DFT results

ZnMnPI in Cm, #8, +2.25% (010) biaxial strain by BLYP -> N(E) within ~0.4 eV of EF 0.219 states/eV per atom, max. atomic spin moment ms 4.256 μ_B
A15 GaMo3, +2.25% (001) biaxial strain by PBE -> mean atomic volume 15.8 Å3/atom [lab value: unstrained GaMo3 (Pm-3n): volume 15.06 Å³/atom (40 K, diffraction)]
SnPbSr6O2 in P4/mmm, #123, uniaxially strained by +2% along [100] by LDA -> cell parameter along the c axis 10.05 Å, density 5.645 g cm⁻³, mean nearest-neighbor separation 2.732 Å, minimum first-shell distance around O 2.508 Å, longest O bond length in the first coordination shell 2.573 Å, mean transverse normal strain -0.379 %
Ti2ZrBa3O9 in P4/mmm, #123, under +1.5% shear between [100] and [001] by PBEsol -> electron effective mass m* 0.63 m0
MnAs (manganese monoarsenide) in P63/mmc, #194, B4-type starting model by r²SCAN (remark: not the ground state) -> mean atomic volume 21.4 Å3/atom [lab value: MnAs (Pnma): volume 16.73 Å³/atom (diffraction)]
MnCoRh6 in P4/mmm, on the lattice of MnCoPt6 by r²SCAN -> magnetization M 1.06 μB/atom
SrPbSi2O6 in P4/mmm by PBE -> harmonic mean of the directional hole effective masses 0.674 m0
AlGa2SbAs2 in Pm, #6 by r²SCAN -> harmonic mean of the directional hole effective masses 0.137 m0
AsS (arsenic(II) sulfide) in P63mc, #186 by r2SCAN+D3(BJ) -> N(E) within ~0.2 eV of EF 0.720 states/eV per atom, mean magnitude of the group velocity on the Fermi surface 3.776 10⁵ m/s, total-energy difference E − E_P21/c 614.4 meV/atom
TiZrBa2O6 in P4/mmm, #123, uniaxially strained by +1% along [110] by rigid-ion Morse (force field) -> ΔE vs. the undeformed cell 1.047 meV/atom, σ (uniaxial, tension positive) 2.413 GPa
wurtzite CdS in P63mc by SevenNet-0 (machine-learned potential) -> shear modulus (VRH average) 13.51 GPa, Hill Young's modulus EH 37.29 GPa, stiffness matrix element C11 70.04 GPa, stiffness matrix element C12 45.31 GPa, stiffness matrix element C13 38.11 GPa, stiffness matrix element C33 83.53 GPa [lab value: shear modulus 15 GPa, Young's modulus 41 GPa (polycrystal, 298 K), C11 90.7 GPa, C12 54 GPa (greenockite, single crystal, 298 K), C13 47.9 GPa (hexagonal, single crystal, 293 K, ultrasonic), C33 93.61 GPa (hexagonal, single crystal, 298 K)]
ReTiNb2 in P2/m, #10, +2.4% (001) biaxial strain by PBEsol -> longest Ti bond length in the first coordination shell 3.213 Å, ε⊥ (normal to the (001) plane) -2.146 %
Ge3Si3N8 in Cc, #9, -1.2% (001) biaxial strain by PBE (remark: doubtful) -> harmonic mean of the directional hole effective masses 1.475 m0
NaLiTa2O6 in R3 by PBEsol -> mean atomic volume 12.0 Å3/atom
Mg5HgSe2Te4 in P3m1, #156 by PET-OMat-S (machine-learned potential) -> stiffness matrix element C44 10.62 GPa, Poisson's ratio (Voigt–Reuss–Hill average) 0.349, longitudinal wave velocity of the polycrystalline aggregate 3.552 km/s, isotropic aggregate VS 1.712 km/s, Debye temperature from elastic constants 179.6 K
ZrSiC2 in P63mc, #186, +3% (0001) biaxial strain by GW (G0W0 from PBEsol) -> calculated VBM–CBM gap 1.31 eV
NbBiBa2O6 in P4/mmm, #123, at a pressure of 7.5 GPa by r²SCAN -> lattice constant a 4.221 Å, cell parameter along the c axis 8.417 Å, density 7.447 g cm⁻³, mean nearest-neighbor separation 2.221 Å, minimum first-shell distance around Nb 1.909 Å, longest Nb bond length in the first coordination shell 2.110 Å
AlScN2 in Pna21, #33 by PBEsol -> calculated smallest valence-to-conduction band gap at the same k-point 2.983 eV
Al4ZnMgO8 in Cm, #8 by rigid-ion Morse (force field) -> shear modulus (VRH average) 38.18 GPa, Hill Young's modulus EH 108.1 GPa, Poisson's ratio (Voigt–Reuss–Hill average) 0.416, longitudinal wave velocity of the polycrystalline aggregate 8.116 km/s, isotropic aggregate VS 3.078 km/s, Debye temperature from elastic constants 489.4 K
Zr2SSeTe2 in P3m1, #156 by rev-vdW-DF2 -> density 5.641 g cm⁻³, mean nearest-neighbor separation 2.720 Å, lattice constant a 3.817 Å, cell parameter along the c axis 12.80 Å, average of the 6 shortest interatomic distances from the Zr site 2.770 Å
Pb2ZrTiO6 (lead zirconate titanate 50/50) in Amm2, #38 by PW91 -> harmonic mean of the directional hole effective masses 0.598 m0
trigonal elemental selenium in P3221, #154 by HSE06 -> calculated VBM–CBM gap 1.05 eV [lab value: band gap 1.84 eV (gray, helical chains)]
PbZnHf4C2 in P-6m2, #187 by MACE-MPA-0 (machine-learned potential) -> shear modulus (VRH average) 75.94 GPa, Hill Young's modulus EH 190.4 GPa, stiffness matrix element C11 257.8 GPa, stiffness matrix element C12 102.3 GPa, stiffness matrix element C13 68.68 GPa, stiffness matrix element C33 187.9 GPa
Cu2Se in Pn-3m by PBEsol+D3(BJ) -> electron effective mass m* 0.28 m0